{"formula": "ordered BeCdSe0.5Te1.5", "sg": "Amm2", "xc": "PET-MAD-S 1.6 (machine-learned potential)", "formation energy [eV per atom]": -0.54}
{"formula": "In5Ga2As3P4", "sg": "R3m", "xc": "GGA-PBEsol", "bulk modulus B_0 [GPa]": 64}
{"formula": "Sc2RuIr", "sg": "P4/mmm", "xc": "SevenNet-0 (machine-learned potential)", "G_Hill [GPa]": 39.27, "isotropic Young's modulus in the Voigt–Reuss–Hill (VRH) scheme [GPa]": 108.6, "C11 [GPa]": 209.2, "C12 [GPa]": 130.1, "C13 [GPa]": 125.2, "C33 [GPa]": 210.6}
{"formula": "Mn4InAl", "sg": "Cmmm", "xc": "r²SCAN", "remark": "without LO-TO splitting", "maximum zone-center phonon frequency (no LO-TO splitting) [cm^-1]": 349}
{"formula": "SrNiMn2", "sg": "R3m", "xc": "rev-vdW-DF2+SOC", "remark": "not the ground state", "DOS within ~0.2 eV of E_F [states/eV per atom]": 1.003, "largest local magnetic moment (spin contribution) [μ_B]": 3.585, "maximum absolute local orbital moment [μ_B]": 0.039}
{"formula": "Zn2HfO4", "sg": "Pbam", "xc": "r²SCAN", "m_e* [m₀]": 0.33}
{"formula": "ordered Hg0.6Zn0.4Te", "sg": "R3m", "xc": "HSE", "theoretical lowest direct band-gap energy E_dir [eV]": 0.556}
{"formula": "ordered Sr0.75Ca0.25Br2", "sg": "I4/mmm", "xc": "r2SCAN+D3(BJ)-ATM", "remark": "doubtful", "m_e* [m₀]": 0.60}
{"formula": "MoPtNi2", "sg": "I4/mmm", "xc": "r²SCAN", "atomic volume [Å^3/atom]": 12.9}
{"formula": "MoNiCu", "sg": "P-6m2", "xc": "SevenNet-0 (machine-learned potential)", "C44 [GPa]": 46.30, "ν (Hill average)": 0.368, "aggregate compressional wave velocity V_P [km/s]": 5.544, "aggregate shear-wave velocity V_S [km/s]": 2.536, "elastic Debye temperature θ_D [K]": 363.6}
{"formula": "Zr3Pt4As4", "sg": "I-42m", "xc": "PET-OMAD-S (machine-learned potential)", "G_Hill [GPa]": 34.13, "isotropic Young's modulus in the Voigt–Reuss–Hill (VRH) scheme [GPa]": 92.95, "C11 [GPa]": 138.0, "C12 [GPa]": 95.38, "C13 [GPa]": 99.63, "C33 [GPa]": 143.8}
{"formula": "WRuNi2", "sg": "Cmmm", "xc": "SevenNet-l3i5 (machine-learned potential)", "atomic volume [Å^3/atom]": 12.9}
{"formula": "ordered PbBrI0.75Cl0.25", "sg": "Cm", "xc": "r2SCAN+rVV10", "formation energy [eV per atom]": -1.15}
{"formula": "La2TiO5", "sg": "Cmcm", "xc": "DD-r2SCANH", "theoretical lowest direct band-gap energy E_dir [eV]": 5.518}
{"formula": "Ni2In-type dicobalt germanide", "xc": "GGA-PBEsol", "theoretical bandgap energy [eV]": 0.00, "experiment": "band gap = 0 eV (hexagonal, metallic, no gap)"}
{"formula": "NbW3VC5", "sg": "P3m1", "xc": "r²SCAN", "DOS within ~0.2 eV of E_F [states/eV per atom]": 0.477}
{"formula": "PdGa2", "sg": "I4/mcm", "xc": "WC", "DOS within ~0.4 eV of E_F [states/eV per atom]": 0.394}
{"formula": "La4GeP", "sg": "P4/mmm", "xc": "PET-MAD-S 1.6 (machine-learned potential)", "G_Hill [GPa]": 5.48, "isotropic Young's modulus in the Voigt–Reuss–Hill (VRH) scheme [GPa]": 15.93, "C11 [GPa]": 62.28, "C12 [GPa]": 56.98, "C13 [GPa]": 49.06, "C33 [GPa]": 63.19}
{"formula": "HgSe", "sg": "P42/mnm", "xc": "GGA-PBEsol", "atomic volume [Å^3/atom]": 30.4, "experiment": "HgSe (F-43m): volume = 28.07 Å³/atom (diffraction)"}
{"formula": "TlTaF6", "sg": "R-3", "xc": "HSE", "remark": "doubtful", "m_e* [m₀]": 2.65}
{"formula": "ordered Sr2AsCl0.5Br0.5", "sg": "P2/m", "case": "-1% (100) biaxial strain", "xc": "GGA-PBEsol", "remark": "doubtful", "relative permittivity ε_r (electronic contribution, averaged over directions)": 6.067, "mean long-wavelength refractive index": 2.463}
{"formula": "lithium zinc orthophosphate", "sg": "I-4", "xc": "optB88-vdW+U", "m_h* (harmonic average over directions) [m₀]": 2.878}
{"formula": "Ti2AlN", "sg": "P6_3/mmc", "case": "+1% uniaxial strain parallel to [1-100]", "xc": "MACE-MPA-0 (machine-learned potential)", "remark": "without LO-TO splitting", "maximum zone-center phonon frequency (no LO-TO splitting) [cm^-1]": 511}
{"formula": "Ag2Sb", "sg": "Fm-3m", "xc": "r²SCAN", "atomic volume [Å^3/atom]": 23.2}